First-principles data

ScNi2P2 (P-3m1), H at an interstitial site (H_i)
functional: r²SCAN
binding energy of one added H atom: -0.67 eV
volume that one added H atom takes up: 3.4 Å³
change of the cell's net moment with one H atom added: 0.00 μB

Sr2Ca3LaCu2Zn4Si6 (C2/m)
functional: r²SCAN
magnetic moment: 0.00 μB/atom

LaNb2O6(40-3) surface (C2/m)
functional: r²SCAN
surface energy: 0.79 J/m2

WGeSi(001) surface (I4mm)
functional: the study of adsorption in HSE06 (starting from r²SCAN's structures)
adsorption energy of H by HSE06: -0.76 eV
adsorption energy of Cl by HSE06: -1.42 eV
adsorption energy of H less that of Cl by HSE06: 0.66 eV

AsS (Pbcn)
functional: r²SCAN+rVV10
volume: 22.3 Å³/atom
expt.: AsS (P21/c): volume 24.96 Å³/atom (293 K, diffraction)

Ti4Co7Ge4 (Fd-3m)
functional: r²SCAN
calculated band gap: 0.00 eV

Bi2Sn2O7 (P2_12_12_1)
functional: HSE
calculated band gap: 3.77 eV
expt.: Bi2Sn2O7 (phase not stated): optical gap 2.79 eV (powder, direct-transition Tauc plot, UV-vis diffuse reflectance)

LiNi2AlO6 (C2/m)
functional: r²SCAN+U+rVV10
density: 4.27 g/cm³
energy above competing phases: 82 meV/atom

Re6C2N (P-62m)
functional: r²SCAN
volume: 11.5 Å³/atom

Nb3PdPt6Au2 (Cm)
functional: r²SCAN
magnetic moment: 0.00 μB/atom

NdOBr (P4/nmm)
functional: r²SCAN
formation energy: -3.17 eV/atom

Ba5P3 (R-3m)
functional: r²SCAN+rVV10
formation energy: -1.03 eV/atom

BiSc7In8F48 (R-3)
functional: r²SCAN0
formation energy: -3.53 eV/atom

LuPtPb(111) surface (F-43m)
functional: RPBE
adsorption energy of C by RPBE: 3.48 eV
adsorption energy of CH3 by RPBE: 0.45 eV
adsorption energy of C less that of CH3 by RPBE: 3.03 eV

Ba2Ti2Si3O12 (P2_13)
functional: HSE
formation energy: -3.10 eV/atom

KHf2Se4 (Pnma)
functional: r²SCAN+rVV10
calculated band gap: 0.00 eV

NiHf3S6 (R3)
functional: HSE06 with spin-orbit coupling
calculated band gap: 1.19 eV

Ba2Sr2NiFeMo2O12 (R-3m)
functional: r²SCAN
largest atomic moment: 3.71 μB
magnetisation: 0.09 T
size of the spin polarisation at Fermi level: 100 %
lead of parallel spins over the best other order: -35 meV per magnetic atom

SrMgSi2O6 (C2/c)
functional: an estimate of Eu²⁺'s light (r²SCAN+U ΔSCF and a learned potential's force constants)
estimated Stokes shift of Eu²⁺: 0.34 eV
estimated width of Eu²⁺'s emission band at 300 K: 243 meV

KGaO2 (I-42d)
functional: r²SCAN
formation energy: -2.04 eV/atom

Na2Mo2O7(010) surface (C2/m)
functional: r²SCAN
surface energy: 0.27 J/m2

Ba4NiO5 (I4/m)
functional: r²SCAN
density: 6.16 g/cm³
energy above competing phases: 250 meV/atom
cohesive energy: 4.93 eV/atom

TiBeSi (P6_3/mmc)
functional: r²SCAN
density: 3.73 g/cm³
energy above competing phases: 38 meV/atom
cohesive energy: 4.93 eV/atom
states at Fermi level: 0.22 per eV per atom

WOsC (P6_3mc)
functional: r²SCAN
formation energy: 0.10 eV/atom